DFT results

Within LAK, neutral selenium on the silver site (Se_Ag) in Na4Ag4SeSTe2 (space group I4mm) (24-atom cell, from the pure elements) (remark: doubtful: it includes the strain energy of another functional's geometry) is found to have a formation energy of 1.3 eV.
Within DFT (PBEsol), CdHgSeTe (space group R3m) is found to have a formation energy of -0.3 eV per atom.
Sc2AlInO6 (space group R3) was studied in LAK, where its volume equals 11 Å³ per atom.
The (001) surface of rock-salt TiC (space group Fm-3m) (6.4 Å film) was studied in DFT (PBEsol), where its work function equals 4.6 eV. Experimentally, it has a work function of 3.8 eV ((001) face, experiment quoted from Oshima et al.).
Within PET-OMat-S (machine-learned potential), the (311) surface of diamond cubic Si (space group Fd-3m) (9.8 Å film, hydrogen-capped) is found to have a surface energy relative to the bulk and H2 molecules of 0.268 J/m².
Within DFT (PBEsol), lithium silver bismuth antimonide (Li8Ag4Bi3Sb) (space group P-43m) (remark: doubtful: the cell and its end members may not have kept one structure) is found to have an energy of mixing from Li2AgBi and Li2AgSb in the F-43m structure of 1.605 meV/atom.
The (100) surface of lanthanum palladium antimonide (LaPd2Sb2) (space group P4/nmm) (4.6 Å film) was studied in DFT (LDA) (remark: doubtful: it includes the strain energy of another functional's geometry), where its surface energy equals 0.9 J/m².
A sheet of YCBr (space group C2/m) (1 layer) was studied in r2SCAN+rVV10 (remark: doubtful: it includes the strain energy of another functional's geometry), where its formation energy equals -1.4 eV per atom.